Computed values

Ca2Cu2Ga (space group C2/c, no. 15) was studied in SevenNet-0 (machine-learned potential), where its volume per atom equals 20.9 Å³ per atom.
Within PET-OMat-S (machine-learned potential), ZnWO4 (zinc tungsten oxide) (space group I41/a, no. 88) is found to have a volume per atom of 11.7 Å³ per atom. Experimentally, ZnWO4 (P2/c) has a volume of 11.07 Å³/atom (293 K, diffraction).
HfTaW2Si2 (space group Fmm2, no. 42) was studied in r²SCAN, where its volume per atom equals 15.6 Å³ per atom.
Within GGA-PBEsol, ScGa2N3 (space group Cmc21) is found to have a volume per atom of 12.2 Å³ per atom.